tetragonal Bi2LaY (P4/mmm) by PBEsol+SOC => density of states within about 0.2 eV of the Fermi level 0.181 states/eV per atom
HfSeBr2 (R3m) by DFT-LDA (remark: doubtful: it relaxed to a cell whose proportions differ from the given one's by over 8%) => mean electron effective mass 1.39 m_e
hexagonal AgBiCa (P6_3mc), at 2 GPa by vdW-DF3-opt2 => volume 25.2 Å³/atom
1T-molybdenum(IV) sulfide (P-3m1) by rev-vdW-DF2 => volume 17.5 Å³/atom; vs lab value: MoS2 (R3m): volume = 17.73 Å³/atom (diffraction)
orthorhombic CaF4Sr (Cmcm) by SOGGA (remark: doubtful: it includes the strain energy of another functional's geometry) => formation energy -3.75 eV/atom
orthorhombic CsFeLiS2 (Cmme), up-up-down spin configuration by DFT (PBEsol) => net magnetic moment 0.27 μB/atom
FIPb, sheet, in-plane uniaxial ε = +2%, ⊥ shortest lattice translation by SevenNet-0 (machine-learned potential) => energy relative to the unstrained cell 1.292 meV/atom, uniaxial stress, positive in tension 0.667 N/m
orthorhombic O3SnZr (Amm2), (010) in-plane biaxial strain of +1% by PET-OMat-S (machine-learned potential) => volume 15.1 Å³/atom